Task: estimate the LDA result for the (10-10) surface of La3ZnAl3Si2 (P-62m) (18.7 Å film) (remark: doubtful: it includes the strain energy of another functional's geometry).
Answer: surface energy 1.18 J/m2

Q: What does GGA-PBEsol give for Al$_{2}$Co$_{3}$Mo$_{3}$ (R32, rhombohedral)?
A: The density of states within about 0.2 eV of the Fermi energy is 0.855 states/eV per atom, the arithmetic mean of the Voigt and Reuss shear moduli is 60.08 GPa, the E$_{Hill}$ is 165.0 GPa, the elastic tensor component C$_{11}$ is 298.8 GPa, the elastic tensor component C$_{12}$ is 198.0 GPa and the elastic tensor component C$_{13}$ is 156.4 GPa.

Task: estimate the HSE result for a vanadium atom occupying a Mo lattice site in MoTa$_{3}$W$_{3}$ (R3m, rhombohedral) (1 in 4).
Answer: energy of substitution 0.34 eV

Task: estimate the r²SCAN result for the (10-11) surface of Nb6Cr7 (R-3m) (12.5 Å film).
Answer: average nearest-neighbor distance 2.485 Å, slab thickness between the outermost nuclei 11.58 Å and minimum atomic pair distance r$_{min}$ 2.070 Å

Q: What does GGA-PBEsol give for SrCa3Ag2Pd2 (P-4m2)?
A: The formation enthalpy is -0.42 eV atom⁻¹.

Q: What does PBEsol+SOC give for Co$_{6}$Cu (C2/m, monoclinic)?
A: The density of states within about 0.2 eV of the Fermi energy is 1.044 states/eV per atom, the maximum atom-resolved spin moment is 1.606 μ_B and the largest single-atom μ$_{orb}$ (magnitude) is 0.081 μ_B.

Q: What does r2SCAN+D3(BJ) give for CuGa$_{6}$Pd$_{5}$ (0 1 0) (Cmmm, orthorhombic) (13.0 Å film)?
A: The density of states within about 0.2 eV of the Fermi energy is 0.313 states/eV per atom.

Task: estimate the GGA-PBEsol result for a Mn atom occupying a Ni lattice site (next to 12 Ni) in FeNi$_{3}$ (P4/mmm, tetragonal) (1 in 24).
Answer: energy of substitution -0.18 eV

Q: What does PBEsol+D3(BJ) give for a neutral As vacancy in AsCaN (P2$_{1}$/m, monoclinic) (48-atom cell, from the pure elements) (remark: doubtful: it includes the strain energy of another functional's geometry)?
A: The E$_{form}$ is 3.30 eV.

Task: estimate the r²SCAN result for a C atom occupying a N lattice site in NTi$_{2}$ (P-3m1, trigonal) (1 in 9).
Answer: unit-cell edge length a 2.998 Å, c-axis length 4.791 Å, average bond length at the dopant site (6 nearest neighbors) 2.107 Å and lattice volume change on a per-atom basis 0.738 %

Q: What does GGA-PBEsol give for a neutral Fe vacancy in α-FeSO4 (Cmcm) (36-atom cell, from the pure elements) (remark: doubtful: it relaxed to a cell whose proportions differ from the given one's by over 8%)?
A: The E$_{form}$ is -0.32 eV.

Task: estimate the r²SCAN result for Au$_{5}$Pd$_{5}$Sc$_{2}$ (C2/m, monoclinic).
Answer: unit-cell edge length a 12.28 Å, length of lattice vector b 3.952 Å and c-axis length 9.120 Å

Task: estimate the HSEsol result for a sheet of Bi$_{4}$GeSnTe$_{8}$ (P2/m, monoclinic) (2 layers).
Answer: calculated energy band gap 0.93 eV

Task: estimate the GGA-PBEsol result for the (11-20) surface of KZrTe2 (R3m) (4.1 Å film) (remark: doubtful: the cell's symmetry or starting geometry may have kept it from a lower structure).
Answer: workfunction 3.29 eV

Task: estimate the TM result for TaNbWMo (P4mm) (remark: doubtful: it includes the strain energy of another functional's geometry).
Answer: formation enthalpy -0.11 eV atom⁻¹

Task: estimate the MACE-MPA-0+D3(BJ) (machine-learned potential) result for AlGa$_{3}$InP$_{4}$Sb (Pm, monoclinic).
Answer: isotropic aggregate V$_{P}$ 5.302 km s⁻¹, transverse wave speed c$_{T}$ in a polycrystalline solid 2.787 km s⁻¹ and Debye temperature from elastic constants 327.4 K

Q: What does r²SCAN give for a neutral S vacancy (site 2 of 4) in a sheet of Hf4ZrS8Te2 (30-atom cell)?
A: The EA is 4.74 eV.

Q: What does rMS-RPBEl give for a Sr atom occupying a Cd lattice site in As$_{2}$Cd (I4$_{1}$22, tetragonal) (1 in 16) (remark: doubtful: it includes the strain energy of another functional's geometry)?
A: The energy of substitution is -1.60 eV.

Q: What does r2SCAN+D3(BJ) give for the (11-20) surface of Sr2CaAg3 (P-3m1) (8.0 Å film)?
A: The density of states within about 0.2 eV of the Fermi energy is 0.724 states/eV per atom.

Task: estimate the LDA result for CuO$_{3}$Si (Pmma, orthorhombic) (remark: not the ground state).
Answer: calculated max. energy gap near E$_{F}$ 1.380 eV and calculated ε(lowest unoccupied) − ε(highest occupied) 0.808 eV
Measurements on CuO3Si (dehydrated dioptase, R-3) find a band gap of 3.52 eV (powder, 300 K, UV-VIS reflectance).

Task: estimate the SG4 result for an Al atom occupying an In lattice site (12-fold site) in AuIn$_{5}$La (P4/mmm, tetragonal) (1 in 20).
Answer: density of states within about 0.4 eV of the Fermi energy 0.452 states/eV per atom

Q: What does HSE give for Co substituting for Ir in BaIr2In9 (P6/mmm) (1 in 4) (remark: doubtful: it includes the strain energy of another functional's geometry)?
A: The energy of substitution is 1.63 eV.

Q: What does r2SCAN+SOC give for Hf substituting for Sc (site 1 of 3) in MgSc3Pt2 (Pmc21) (1 in 12)?
A: The energy of substitution is 0.37 eV.

Q: What does r²SCAN give for a Nb atom occupying a Ta lattice site (site 3 of 3) in Mo$_{3}$Ta$_{5}$ (C2/m, monoclinic) (1 in 15)?
A: The density of states within about 0.4 eV of the Fermi energy is 0.778 states/eV per atom.